Task: estimate the PET-OMAD-S (machine-learned potential) result for half-Heusler ScPdSb in F-43m.
Answer: longitudinal speed of sound in a polycrystal 4.687 km/s, transverse speed of sound in a polycrystal 2.462 km/s and elastic Debye temperature 298.2 K

Q: What does PET-OMat-S (machine-learned potential) give for Mg4MnN4 in P-43m?
A: The longitudinal speed of sound in a polycrystal is 7.604 km/s, the transverse speed of sound in a polycrystal is 3.951 km/s and the elastic Debye temperature is 567.1 K.

Q: What does PET-MAD-S 1.6 (machine-learned potential) give for ReO3-type scandium fluoride?
A: The longitudinal speed of sound in a polycrystal is 7.660 km/s, the transverse speed of sound in a polycrystal is 4.048 km/s and the elastic Debye temperature is 530.6 K.

Q: What does GFN1-xTB (tight binding) give for Nb (niobium)?
A: The longitudinal speed of sound in a polycrystal is 4.262 km/s, the transverse speed of sound in a polycrystal is 2.107 km/s and the elastic Debye temperature is 263.4 K.
As measured, it has a longitudinal speed of sound of 4.92 km/s (polycrystal, 293 K), a transverse speed of sound of 2092 m/s (293 K) and a Debye temperature of 277 K (from elastic constants, T to 0 K).

Q: What does PBEsol give for NaCl-type indium phosphide?
A: The longitudinal speed of sound in a polycrystal is 4.852 km/s, the transverse speed of sound in a polycrystal is 2.609 km/s and the elastic Debye temperature is 318.2 K.
As measured, InP (F-43m) has a longitudinal speed of sound of 5.16 km/s. As measured, InP (zincblende, F-43m) has a transverse speed of sound of 3.1 km/s (300 K) and a Debye temperature of 321 K (0 K).

Q: What does PBE give for GaSb (gallium antimonide) (on the lattice of InSb) (remark: doubtful)?
A: The longitudinal speed of sound in a polycrystal is 2.959 km/s, the transverse speed of sound in a polycrystal is 2.042 km/s and the elastic Debye temperature is 199.3 K.
Experimentally, unstrained GaSb (zincblende, F-43m) has a Debye temperature of 266 K (300 K).

Task: estimate the PBEsol result for MnS (manganese sulfide) in P63/mmc.
Answer: longitudinal speed of sound in a polycrystal 5.056 km/s, transverse speed of sound in a polycrystal 3.552 km/s and elastic Debye temperature 483.2 K
In the lab, MnS (NaCl type, Fm-3m) shows a Debye temperature of 420 K (from elastic constants).

Q: What does GFN1-xTB (tight binding) give for LiAg7 in Fm-3m (on the lattice of LiPt7)?
A: The longitudinal speed of sound in a polycrystal is 5.393 km/s, the transverse speed of sound in a polycrystal is 2.285 km/s and the elastic Debye temperature is 307.6 K.

Q: What does GFN1-xTB (tight binding) give for Ga4SbAs3 in P-43m (on the lattice of In4SbAs3)?
A: The longitudinal speed of sound in a polycrystal is 3.456 km/s, the transverse speed of sound in a polycrystal is 2.170 km/s and the elastic Debye temperature is 229.7 K.

Task: estimate the LDA result for zinc-blende mercury telluride.
Answer: longitudinal speed of sound in a polycrystal 2.882 km/s, transverse speed of sound in a polycrystal 1.369 km/s and elastic Debye temperature 142.7 K
When HgTe (F-43m) is measured, the longitudinal speed of sound is 2.76 km/s (298 K) and the Debye temperature is 148 K (zincblende, calorimetric, low-temperature limit).

Task: estimate the MACE-MPA-0 (machine-learned potential) result for SrPb3 in Pm-3m.
Answer: longitudinal speed of sound in a polycrystal 2.400 km/s, transverse speed of sound in a polycrystal 1.333 km/s and elastic Debye temperature 139.1 K
When SrPb3 (Pm-3m) is measured, the Debye temperature is 135 K (by heat capacity, on a polycrystal).

Task: estimate the SevenNet-0 (machine-learned potential) result for fluorite-type AuGa2.
Answer: longitudinal speed of sound in a polycrystal 2.849 km/s, transverse speed of sound in a polycrystal 1.004 km/s and elastic Debye temperature 125.2 K
As measured, it has a Debye temperature of 140 K (from 197Au recoil-free fraction, Mössbauer recoil-free fraction).

Q: What does PET-OMat-S (machine-learned potential) give for L12 AgAu3?
A: The longitudinal speed of sound in a polycrystal is 2.998 km/s, the transverse speed of sound in a polycrystal is 1.040 km/s and the elastic Debye temperature is 134.6 K.

Task: estimate the PET-MAD-S 1.6 (machine-learned potential) result for B1 niobium carbide.
Answer: longitudinal speed of sound in a polycrystal 6.789 km/s, transverse speed of sound in a polycrystal 3.697 km/s and elastic Debye temperature 545.6 K
Experimentally, it has a Debye temperature of 742 K (from elastic constants, per gram-atom of alloy).

Task: estimate the PET-MAD-S 1.6 (machine-learned potential) result for ZnO in Fm-3m (on the lattice of NiO).
Answer: longitudinal speed of sound in a polycrystal 7.611 km/s, transverse speed of sound in a polycrystal 3.764 km/s and elastic Debye temperature 611.8 K
In the lab, unstrained ZnO (P63mc) shows a longitudinal speed of sound of 6.4 km/s (300 K) and a transverse speed of sound of 2.86 km/s (298 K). In the lab, unstrained ZnO (zincite, P63mc) shows a Debye temperature of 410 K (from elastic constants).

Q: What does r2SCAN give for wurtzite gallium arsenide?
A: The longitudinal speed of sound in a polycrystal is 5.058 km/s, the transverse speed of sound in a polycrystal is 2.976 km/s and the elastic Debye temperature is 346.5 K.
When GaAs (F-43m) is measured, the longitudinal speed of sound is 5.09 km/s (298 K), the transverse speed of sound is 3.35 km/s (single crystal, 300 K, piezoelectrically active shear mode) and the Debye temperature is 345 K (calorimetric, low-temperature T^3 limit of the heat capacity).

Task: estimate the MACE-MPA-0 (machine-learned potential) result for KTe2O6 in Fd-3m.
Answer: longitudinal speed of sound in a polycrystal 6.016 km/s, transverse speed of sound in a polycrystal 3.294 km/s and elastic Debye temperature 433.2 K

Task: estimate the rev-vdW-DF2 result for B1 gallium nitride.
Answer: longitudinal speed of sound in a polycrystal 7.494 km/s, transverse speed of sound in a polycrystal 4.498 km/s and elastic Debye temperature 692.8 K
In experiments on GaN (P63mc), the longitudinal speed of sound is 7.799 km/s (single crystal, average of measured single-crystal elastic constants) and the transverse speed of sound is 4.44 km/s (from the single-crystal elastic constants). In experiments on GaN (wurtzite, P63mc), the Debye temperature is 600 K.

Task: estimate the MACE-MPA-0 (machine-learned potential) result for Ru2MnSn in Fm-3m (remark: not the ground state).
Answer: longitudinal speed of sound in a polycrystal 5.709 km/s, transverse speed of sound in a polycrystal 3.059 km/s and elastic Debye temperature 410.1 K

Task: estimate the MACE-MPA-0 (machine-learned potential) result for La3Pd3As4 in I-43d.
Answer: longitudinal speed of sound in a polycrystal 3.465 km/s, transverse speed of sound in a polycrystal 1.452 km/s and elastic Debye temperature 172.3 K

Task: estimate the PET-OMat-S (machine-learned potential) result for MnCo3 in Pm-3m.
Answer: longitudinal speed of sound in a polycrystal 5.720 km/s, transverse speed of sound in a polycrystal 3.937 km/s and elastic Debye temperature 585.8 K

Q: What does SevenNet-l3i5 (machine-learned potential) give for Ru2FeBi in Fm-3m?
A: The longitudinal speed of sound in a polycrystal is 3.681 km/s, the transverse speed of sound in a polycrystal is 0.609 km/s and the elastic Debye temperature is 82.26 K.

Q: What does r2SCAN give for SiSn in Fm-3m?
A: The longitudinal speed of sound in a polycrystal is 4.480 km/s, the transverse speed of sound in a polycrystal is 2.260 km/s and the elastic Debye temperature is 268.6 K.

Task: estimate the MACE-MPA-0 (machine-learned potential) result for Co3NiFe4 in Im-3m.
Answer: longitudinal speed of sound in a polycrystal 6.228 km/s, transverse speed of sound in a polycrystal 3.285 km/s and elastic Debye temperature 482.1 K